## CuGaSSe (Cc), I_S, in-plane biaxial strain of +0.75%, (001)-oriented ({001} in the tetragonal setting), 1 of 8 sites doped
r2SCAN+D3(BJ)-ATM results
substitutional energy: 2.36 eV

## scheelite HfGeO₄, neutral Hf_Ge, 24-atom supercell, elemental reference states
GGA-PBE results
defect formation energy: -4.84 eV

## MnP-type NiGe, (010)-oriented surface, film thickness 6.9 Å
GGA-PBEsol results
E_vac − E_F: 4.68 eV

## Ge₂SiC (P3m1), neutral Siᵢ, supercell size: 36 atoms
r²SCAN results
electronic DOS in a window of about ±0.4 eV centered on the Fermi energy: 0.175 states/eV per atom

## HfZrTiN₃ (Imm2), (010)-oriented surface, film thickness 6.7 Å
revPBE results
remark: doubtful: it includes the strain energy of another functional's geometry
specific surface energy: 1.19 J m⁻²

## LuScSi2O7 (C2), neutral Si vacancy, 33-atom cell, from the pure elements
r2SCAN+rVV10 results
remark: doubtful: it includes the strain energy of another functional's geometry
defect formation energy: 15.95 eV

## GaAl₄As₅ (R3m)
GGA-PBE results
m_e*: 0.09 m_e

## Cs2ReCl6 (Fm-3m)
GGA-PBEsol results
max. atomic spin moment m_s: 2.286 Bohr magnetons

## CrGe2SeS2 (Immm)
GGA-PBEsol results
remark: doubtful: the cell and its end members may not have kept one structure
mixing energy relative to CrGe₂Se₃ and CrGe₂S₃ in the Immm structure: 6.514 meV atom⁻¹

## FeB-type LaSi (Pnma)
GGA-PBEsol results
unit-cell parameter a: 8.351 Å
cell length b: 3.962 Å
c-axis lattice parameter: 5.987 Å
observed: a = 8.38, b = 3.99, c = 6.02 Å (diffraction, on the paper's own axes)

## AuAg₃In (R3m), (0001) biaxial strain, ε_∥ = +1.5%
GGA-PBEsol results
unit-cell parameter a: 3.024 Å
c-axis lattice parameter: 34.39 Å

## HfIr3 (Pm-3m), (111) surface, 6.8 Å film
PET-MAD-S 1.6 (machine-learned potential) results
specific surface energy: 2.84 J m⁻²

## orthorhombic WP₂, (010)-oriented surface, film thickness 22.3 Å
GGA-PBEsol results
electronic DOS in a window of about ±0.2 eV centered on the Fermi energy: 0.289 states/eV per atom

## VZn3 (Pm-3m), neutral Zn-on-V antisite, 32-atom cell, V-rich
GGA-PBEsol results
defect formation energy: 1.05 eV

## PdCoO₂ delafossite, (112̄0)-oriented surface, film thickness 7.0 Å
GGA-PBEsol results
electronic DOS in a window of about ±0.2 eV centered on the Fermi energy: 0.520 states/eV per atom
spin polarisation in the vicinity of the Fermi level: -45.06 %
max. atomic spin moment m_s: 1.430 Bohr magnetons

## Ge₃H, ultrathin sheet
r²SCAN results
valence band maximum below the vacuum level: 4.58 eV

## Pt₁₀In₂AsP (Pmmm)
GGA-PBE results
electronic DOS in a window of about ±0.4 eV centered on the Fermi energy: 0.237 states/eV per atom

## MgZnSe₂ (P3m1), Br_Se (next to 1 Mg and 3 Zn), doped at 1 in 18, biaxially strained by -0.8% in the (0001) plane
r²SCAN results
remark: doubtful
total spin magnetic moment of the cell: 0.182 Bohr magnetons
max. atomic spin moment m_s: 0.011 Bohr magnetons

## Sr3Ti2RuO9 (P-3m1)
MACE-MPA-0 (machine-learned potential) results
mean atomic volume: 12.4 Å³ per atom

## BP (P6̄m2), ultrathin sheet, 2 monolayers
optB86b-vdW results
remark: doubtful
valence band maximum below the vacuum level: 5.35 eV

## HfZr₃O₈ (Immm), (010)-oriented surface, film thickness 10.4 Å
GGA-PBE results
nearest-neighbor distance averaged over all atoms: 2.035 Å
film thickness measured between the outermost atomic centers: 9.511 Å
shortest interatomic distance: 1.977 Å

## MgZnSn₂O₆ (R3)
DFT-LDA results
m_e*: 0.22 m_e

## Ba₂Mn₃As₂O₂ (I4̄m2)
r²SCAN results
electronic DOS in a window of about ±0.4 eV centered on the Fermi energy: 0.200 states/eV per atom
max. atomic spin moment m_s: 3.706 Bohr magnetons

## Cu2Sb-type MnAlGe (P4/nmm)
GGA-PBEsol results
electronic DOS in a window of about ±0.4 eV centered on the Fermi energy: 0.499 states/eV per atom
spin polarisation in the vicinity of the Fermi level: -37.25 %
max. atomic spin moment m_s: 1.748 Bohr magnetons
observed: ordered moment 1.4 μB (powder, for Mn, neutron diffraction)